chalcopyrite As2MgSn
functional: HSE06
volume per atom: 27.7 A^3/atom

tetragonal BeGe2N4Zn (I-4)
functional: r2SCAN
volume per atom: 10.2 A^3/atom

hexagonal Al5Mo (P-62m)
functional: r2SCAN
volume per atom: 15.3 A^3/atom
lab value: Al5Mo (R-3c): volume = 15.47 Å³/atom (diffraction)

monoclinic Li2SSe3SiSr (Cm)
functional: HSE06
volume per atom: 22.8 A^3/atom

tetragonal As4CoZr2 (P-4m2)
functional: HSE06
volume per atom: 17.7 A^3/atom

NiPtBi2 (P-3m1)
functional: SevenNet-0 (machine-learned potential)
volume per atom: 21.7 A^3/atom

tetragonal FeTi4 (I4/m)
functional: r2SCAN
volume per atom: 15.3 A^3/atom

ZrNb5N6 (P-6m2)
functional: MACE-MPA-0 (machine-learned potential)
volume per atom: 11.0 A^3/atom